According to r2SCAN meta-GGA, monoclinic Ga8Al2AsPSb8 (No. 8) has a volume per atom of 27.5 A^3/atom.

According to DFT (PBEsol), LiAgSc2Se4 (I-4) has a K0 of 41 GPa.

At the r2SCAN+D3(BJ) level, orthorhombic LaCuO3 (010) (No. 57) (19.0 Å thick film) shows a specific surface energy of 1.23 J m⁻².

At the DFT (PBEsol) level, a phosphorus-on-sulfur substitution (site 1 of 2) in rhombohedral In3Se2S2 (No. 160) (site fraction 1/8) shows a ΔE_sub of 0.50 eV.

At the DFT (PBEsol) level, rhombohedral MnPdS2 (10-10) (No. 166) (3.6 Å thick film) shows a N(E) within ~0.2 eV of EF of 0.615 states/eV per atom, a spin polarization around the Fermi energy of 30.17 % and a largest atomic spin magnetic moment of 2.073 μ_B.

At the rVV10 level, a neutral S vacancy (site 3 of 4) in Sn4S4Se3Te (Pm) (24-atom cell) shows a N(E) within ~0.4 eV of EF of 0.225 states/eV per atom.

According to HSE06 hybrid DFT, monoclinic InGaNAs (010) (No. 8) (7.4 Å thick film) has an EA of 4.28 eV.

Measurements on FeF2 (rutile, P42/mnm) find an ordered moment of 3.93 μB (single crystal, for Fe, high-energy nonresonant magnetic x-ray diffraction). At the DFT (PBEsol) level, monoclinic FeF2 (ferrous fluoride) (No. 12) (remark: not the ground state) shows a N(E) within ~0.2 eV of EF of 0.515 states/eV per atom, a spin polarization around the Fermi energy of -100 % and a largest atomic spin magnetic moment of 3.530 μ_B.